compound; symmetry; case; functional; volume per atom [Å3/atom]; measured
RuCo2NiSi8; R3m, #160; -; r2SCAN; 13; -
NbW2Mo3; C2/m, #12; biaxially strained by +0.8% in the (010) plane; r2SCAN; 16; -
FeCo6Pt7; P4/mmm; -1% biaxial strain in the (001) plane; PBE; 13; -
ordered InSe0.75S0.25; P-6m2, #187; -; optB88-vdW; 30; -
ordered Ge0.0625Si0.9375; Amm2, #38; biaxially strained by +1% in the (010) plane; GFN1-xTB (tight binding); 22; -
TiTaSi4; P21/m, #11; biaxially strained by +0.5% in the (001) plane; PET-OMAD-S (machine-learned potential); 14; -
Ag4In2SnSb; Pmm2, #25; at 6 gigapascals; LAK; 22; -
HfO2; P42/nmc; -; PBEsol; 11; HfO2 (P21/c): volume 11.53 Å³/atom (diffraction)
HfTaCSi; R3m, #160; -; PET-MAD-S 1.6 (machine-learned potential); 15; -
SnGeSi; P3m1; +2.4% uniaxial strain along [0001]; PET-MAD-S 1.6 (machine-learned potential); 26; -
Nowotny–Juza lithium zinc nitride; -; -; MACE-MPA-0 (machine-learned potential); 10; volume 9.67 Å³/atom (diffraction)
ordered CdSe0.25Te0.75; Cm, #8; biaxially strained by -2.4% in the (100) plane; r2SCAN; 33; -